First-principles data

Formula	Symmetry	Functional	Volume [Å³ per atom]	observed
C$_{3}$H$_{3}$PN$_{2}$	Cm	r²SCAN+D4	13.5	-
NaLa3SnS3	Pm-3m	r²SCAN+rVV10	28.3	-
BaSe	P63/mmc	r²SCAN+rVV10	43.8	BaSe (Fm-3m): volume = 35.94 Å³/atom (diffraction)
BaMnSb$_{2}$	Imm2	r2SCAN meta-GGA	31.2	BaMnSb2 (I4/mmm): volume = 31.22 Å³/atom (diffraction)